| compound | space group | case | functional | remark | result | measured |
|---|---|---|---|---|---|---|
| TiRhAl2 | P4mm | on the lattice of TiAgAl2 | r2SCAN | - | average nearest-neighbor distance 2.686 Å; average distance from the Rh site to its 12 nearest neighbors 2.775 Å | - |
| BaLaZnNbO6 | P1, #1 | - | r2SCAN | - | computed direct gap Eg,dir 3.679 eV | - |
| BaSr5SO3Te2 | Cm, #8 | - | DD-r2SCANH+SOC | - | computed direct gap Eg,dir 2.644 eV | - |
| CaZr2Ru2 | I4/mmm, #139 | - | r2SCAN | - | ρ 6.402 g/cc; average nearest-neighbor distance 2.770 Å; lattice parameter a 4.430 Å; c-axis lattice parameter 11.23 Å; average distance from the Ru site to its 5 nearest neighbors 2.665 Å | - |
| V2TiSiC4 | P3m1 | - | HSE06 | without LO-TO splitting | highest phonon wavenumber at q = 0 (without LO–TO splitting) 773 cm-1 | - |
| GaAl4P2As3 | I-4m2, #119 | - | PBEsol | doubtful | me* 0.32 mₑ | - |
| Cr2FeAl | Pmmm, #47 | ε_biax = +2.4% in the (001) plane, all other strains zero | PET-OMat-S (machine-learned potential) | - | frequency of the lowest Γ-point optical mode (negative values denote imaginary frequencies) 143.1 cm-1 | - |
| Mg2CdO3 | P-3m1, #164 | under biaxial strain of -1.6% in the (10-10) plane | PBEsol | - | frequency of the lowest Γ-point optical mode (negative values denote imaginary frequencies) 133.4 cm-1; Tr(κL)/3 at room temperature 10.56 W m-1 K-1; κL (⊥ c, 300 K) 11.80 W m-1 K-1; κl,avg (300 K, no isotope scattering) 10.90 W m-1 K-1 | - |
| VSn2S2Se4 | P3m1, #156 | - | MS-B86bl | - | N(E) within ~0.2 eV of EF 0.315 states/eV per atom; spin polarization P close to the Fermi level 67.34 %; largest on-site spin moment 1.630 μ_B | - |
| SnSTe | P3m1, #156 | - | r2SCAN+D3(BJ) | - | E_form -0.27 eV atom⁻¹ | - |
| AgBF4 | Cmcm, #63 | - | PET-MAD-S 1.6 (machine-learned potential) | - | V/N 13.4 Å3/atom | AgBF4 (Pnma): volume 12.09 Å³/atom (diffraction) |
| ordered Ta0.5Nb0.5Au | P4/mmm, #123 | at the lattice parameters of TaNbPd2 | HSE06 | - | N(E) within ~0.2 eV of EF 0.517 states/eV per atom | - |
| MgInGaTe4 | I-4, #82 | - | r2SCAN | - | V/N 34.1 Å3/atom | - |
| CaTl2I4 | C2/m | -1.2% uniaxial strain along [010] | evGW0@PBEsol | - | computed direct gap Eg,dir 4.090 eV | - |
| Tl2CdZnF6 | Fm-3m | - | HSE06 | - | frequency of the lowest Γ-point optical mode (negative values denote imaginary frequencies) 41.31 cm-1 | - |
| ZrAu4 | I4/m, #87 | at the lattice parameters of TiAu4 | r2SCAN | - | average nearest-neighbor distance 2.826 Å; average distance from the Zr site to its 12 nearest neighbors 2.876 Å | - |
| Ca2CoO3 | Immm | - | LDA | - | N(E) within ~0.2 eV of EF 0.590 states/eV per atom; spin polarization P close to the Fermi level -73.52 %; largest on-site spin moment 1.157 μ_B | - |
| Si5C3 | I-42m, #121 | - | PBEsol+D3(BJ) | doubtful: it includes the strain energy of another functional's geometry | E_form 0.06 eV atom⁻¹ | - |
| Ca6Mg2CuAg3 | I4mm, #107 | - | AM05 | doubtful: it includes the strain energy of another functional's geometry | E_mix (ref. Ca3MgAg2 and Ca3MgCu2, both P4/mmm) 3.952 meV per atom | - |
| MgTaGe | P4/nmm, #129 | - | HSE06 | - | computed band gap 0.00 eV | - |
| MoSi2-type Ti2Pd | I4/mmm, #139 | -2.25% uniaxial deformation along [100], cell otherwise fixed | LDA | - | N(E) within ~0.2 eV of EF 0.629 states/eV per atom; average vF 4.080 10⁵ m/s; strain energy Es 6.602 meV per atom; axial stress under uniaxial loading (tensile positive) -6.119 GPa | - |
| CsLi2TeBr | I4mm | on the lattice of CsLi2TeCl | LDA | - | computed band gap 2.50 eV | - |
| Al7P2N3Sb2 | R3m, #160 | - | HSE06 | - | E_form -0.47 eV atom⁻¹ | - |
| beta-Sn | - | - | r2SCAN+D3(BJ)-ATM | - | V/N 27.1 Å3/atom | volume 27.06 Å³/atom (298 K, diffraction) |
| TiPtS3Te | P3m1, #156 | - | r2SCAN+rVV10 | - | frequency of the lowest Γ-point optical mode (negative values denote imaginary frequencies) 25.12 cm-1 | - |
| AlNiP | P63/mmc, #194 | - | SevenNet-l3i5 (machine-learned potential) | without LO-TO splitting | highest phonon wavenumber at q = 0 (without LO–TO splitting) 457 cm-1 | - |
| Ag2ZnGeTe4 | I-4, #82 | - | r2SCAN | doubtful | phonon thermal conductivity along the c-axis at room temperature 1.555 W m-1 K-1 | - |
| Ga2SSe2 | I41md, #109 | - | PBEsol | - | me* 0.20 mₑ | - |
| Sc3As2S | Immm, #71 | - | PET-OMAD-S (machine-learned potential) | - | V/N 18.9 Å3/atom | - |
| Co2AuIn | P4/mmm, #123 | - | PBEsol | - | N(E) within ~0.2 eV of EF 1.288 states/eV per atom; average vF 1.757 10⁵ m/s; spin polarization P close to the Fermi level -78.48 %; Hill shear modulus 56.45 GPa; aggregate Young's modulus Y (VRH) 152.5 GPa; single-crystal elastic constant C11 257.8 GPa | - |
| Cs2NaTaTe4 | I-42m, #121 | - | TM | - | V/N 39.8 Å3/atom | - |
| KTlCu2Br3Cl | P1, #1 | - | HSE06 | - | V/N 32.3 Å3/atom | - |